Task: estimate the DFT (PBEsol) result for In2SbAs (Ima2).
Answer: volume 31.1 Å³ per atom

Experimentally, WO2 (P21/c) has a volume of 11.09 Å³/atom (diffraction).
Task: estimate the PET-OMAD-S (machine-learned potential) result for rutile WO2 (P42/mnm).
Answer: volume 11.0 Å³ per atom

Q: What does DFT (PBE) give for Ta4MnP (P4/mcc)?
A: The total magnetic moment per atom is 0.00 μB per atom.

Task: estimate the PBEsol+D3 result for ordered InAs₀.₇₅Sb₀.₂₅ (Amm2).
Answer: volume 29.7 Å³ per atom

Task: estimate the DFT (PBE) result for TaZrCN (R3m).
Answer: N(E) within ~0.2 eV of EF 0.297 states/eV per atom and mean magnitude of the group velocity on the Fermi surface 7.515 10⁵ m/s

In experiments on Nb2CAs (P63/mmc) at ambient pressure, the density is 8.05 g/cm³.
Q: What does DFT (r2SCAN) give for Nb₂CAs (Pmc2₁) (at 4.5 GPa)?
A: The D_calc is 7.220 g/cm3, the average nearest-neighbor distance ⟨dNN⟩ is 2.177 angstrom and the avg. NN distance at the As site (4 neighbors) is 2.592 angstrom.

Q: What does DFT (r2SCAN) give for Sr2ZrRuO6 (I4/m) (at 4.5 GPa)?
A: The total magnetic moment per atom is 0.20 μB per atom.

Q: What does PBE+D3(BJ) give for tungsten tin selenide (WSnSe₄) (P6̄m2)?
A: The N(E) within ~0.2 eV of EF is 0.295 states/eV per atom, the directionally averaged bare plasma frequency is 1.983 eV, the intraband plasma energy for polarisation parallel to the basal plane is 2.362 eV, the ωp ∥ c is 0.798 eV, the directionally averaged resistivity–mean free path product is 43.38 10⁻¹⁶ Ω m² and the resistivity–mean free path product in the basal plane is 30.56 10⁻¹⁶ Ω m².

Q: What does PET-MAD-S 1.6 (machine-learned potential) give for the Ag-Zn-Sn compound Ag₆ZnSn (Pmm2)?
A: The bulk modulus K is 79 GPa.

Q: What does DFT (PBE) give for Nb₂BiAsS₄ (P3̄m1)?
A: The volume is 20.8 Å³ per atom.

Q: What does DFT (PBE) give for LiInTe2 (P3m1) (+2.25% biaxial strain in the (0001) plane)?
A: The volume is 35.5 Å³ per atom.

Measurements on unstrained TiAl (P4/mmm) find a band gap of 0 eV (metallic, no gap).
Q: What does rev-vdW-DF2 give for titanium monoaluminide (P2/m) (+1.5% shear strain between [001] and [010])?
A: The calculated electronic band gap is 0.00 eV.

Task: estimate the RPBE result for the Li-Ru-In compound LiRuIn₂ (Fm3̄m).
Answer: N(E) within ~0.2 eV of EF 0.509 states/eV per atom and mean magnitude of the group velocity on the Fermi surface 6.325 10⁵ m/s

Task: estimate the DFT-LDA result for ZnMg₅S₅Se (P2).
Answer: enthalpy of formation -1.29 eV per atom

Q: What does DFT (PBEsol) give for ordered Sn₀.₅Si₀.₅O₂ (P2₁) (remark: without LO-TO splitting)?
A: The highest optical phonon frequency at Γ is 1104 cm-1.

Task: estimate the DFT (PBE) result for WMo2CrN4 (P3m1) (-1.5% biaxial strain in the (0001) plane) (remark: doubtful).
Answer: out-of-plane strain normal to (0001) 0.813 %

In the lab, SnO2 (Pbcn) shows a band gap of 3.74 eV (film, optical transmission).
Task: estimate the DFT (PBEsol) result for scrutinyite-type tin(IV) oxide.
Answer: calculated electronic band gap 1.21 eV

Task: estimate the DFT (PBE) result for the Mn-Fe-Pt-Ni compound MnFePtNi₉ (P4mm) (-2.4% biaxial strain in the (110) plane, other dimensions held).
Answer: total magnetic moment per atom 0.95 μB per atom

Task: estimate the DFT (PBEsol) result for PbB₂GeO₆ (R3̄).
Answer: conduction-band effective mass 0.57 m₀

Task: estimate the DFT-LDA result for Sc4InN5 (R-3m) (+2% biaxial strain in the (0001) plane).
Answer: out-of-plane strain normal to (0001) -1.054 %

In the lab, HfO2 (P21/c) at ambient pressure shows a volume of 11.53 Å³/atom (diffraction).
Task: estimate the DFT (PBEsol) result for HfO2 (Pa-3) (at 3 GPa).
Answer: volume 11.1 Å³ per atom

Task: estimate the r²SCANh result for lead hafnium titanium oxide (Pb₃Hf₂TiO₉) (P4/mmm) (at 4 GPa).
Answer: calculated direct band gap 2.787 eV

Q: What does HSEsol give for Sr₂NaSiBr (P4mm)?
A: The calculated electronic band gap is 0.00 eV.

Task: estimate the rev-vdW-DF2 result for SbB₂N₃ (Fmm2) (remark: doubtful).
Answer: N(E) within ~0.2 eV of EF 0.058 states/eV per atom